Computed values

vanadium indium aluminum antimonide (VIn3Al8Sb12) in P1 | r2SCAN+rVV10 | volume per atom: 30.5 Å^3/atom
L21 DyAg2In | r²SCAN | volume per atom: 20.8 Å^3/atom [lab value: volume = 20.62 Å³/atom (diffraction)]
zirconium carbide (Zr3C2) in R-3m | GGA-PBEsol | volume per atom: 15.3 Å^3/atom
niobium beryllium boride (Nb3Be3B) in Imm2 | r²SCAN | volume per atom: 11.9 Å^3/atom
Hg4CdTeSe4 in I-4m2 | GGA-PBEsol | volume per atom: 29.8 Å^3/atom
titanium oxide (Ti3O5) in C2/m | r2SCAN+rVV10 | volume per atom: 10.8 Å^3/atom [lab value: volume = 10.93 Å³/atom (diffraction)]
Sr2GaSbO6 in C2/m | r2SCAN+rVV10 | volume per atom: 12.1 Å^3/atom
Sr4Hf3SnO12 in P-1 | r²SCAN | volume per atom: 13.6 Å^3/atom
Sc5SbTe4 in I4/m | r2SCAN+rVV10 | volume per atom: 25.2 Å^3/atom
Be32OSe31 in P-43m | r²SCAN | volume per atom: 16.8 Å^3/atom
sodium silver fluoride (Na2AgF4) in P2_1/c | r²SCAN | volume per atom: 13.4 Å^3/atom
NaAu2Al2 in P4/nmm | r²SCAN | volume per atom: 20.1 Å^3/atom
copper gallium aluminum oxide (Cu8Ga7AlO16) in C2/m | r2SCANh | volume per atom: 10.7 Å^3/atom
Sr3InP3 in Pnma | r2SCAN+rVV10 | volume per atom: 27.4 Å^3/atom [lab value: volume = 27.47 Å³/atom (diffraction)]
V-Pt compound VPt5 in Cmmm | OFR2 | volume per atom: 14.7 Å^3/atom
Tb-Nb-Al compound TbNb2Al4 in I4/mmm | r²SCAN | volume per atom: 18.6 Å^3/atom
Ce-Au-Ga compound CeAuGa3 in I4mm | r2SCAN+rVV10 | volume per atom: 19.9 Å^3/atom
NaZnAs in P4/nmm | r2SCAN+rVV10 | volume per atom: 19.8 Å^3/atom
iridium silicide (Ir2Si) in Pnma | DFT-LDA | volume per atom: 13.1 Å^3/atom
Hf-Ni-Al compound HfNiAl in P-62m | r2SCAN+rVV10 | volume per atom: 15.3 Å^3/atom
manganese nickel germanide (Mn2Ni5Ge) in P4/mmm | r²SCAN | volume per atom: 11.7 Å^3/atom
YSbSe3 in P2_1/m | r2SCAN+D4 | volume per atom: 28.6 Å^3/atom
Au-Bi compound Au2Bi3 in P6_3/mmc | r2SCANh | volume per atom: 27.3 Å^3/atom
monoclinic As2Se3 | r2SCAN+D4 | volume per atom: 26.6 Å^3/atom [lab value: volume = 25.62 Å³/atom (diffraction)]